Simulation summary

Crystal  Symmetry  observed  Theory  Volume [Å³ per atom]
triclinic Ga3 In1 O6  P-1, #2  -  hybrid DFT (HSE06)  11.4
MgGaAlO4  Imma  -  DFT (r2SCAN)  9.6
orthorhombic Ge2 O5 Sr1  Cmce, #64  -  hybrid DFT (HSE06)  11.5
Ca4Cd3ZnHf8O24  P-1  -  DFT (r2SCAN)  13.2
orthorhombic Lu2 Se4 Sr1  Pnma, #62  -  DFT (r2SCAN)  26.8
cubic Ge13 Nd3 Os4  Pm-3n, #223  -  DFT (r2SCAN)  19.0
Na4Mg2Sn6B9N9Se16  P3m1  -  r²SCAN+rVV10  19.1
cubic Al1 Ir4 Os4 Ta4 Zn3  P-43m, #215  -  DFT (r2SCAN)  14.8
tetragonal Cd1 Hg5 S8 Zn2  P-42m, #111  -  DFT (r2SCAN)  24.1
Cs2Au  P42/mnm  -  r²SCANh  66.6
Ni3Ti-type HfPt3  -  volume = 15.83 Å³/atom (diffraction)  DFT (r2SCAN)  16.0
rhombohedral Ag1 F2  R-3m, #166  Ag1 F2 (Pbca): volume = 13.59 Å³/atom (diffraction)  DFT (r2SCAN)  13.4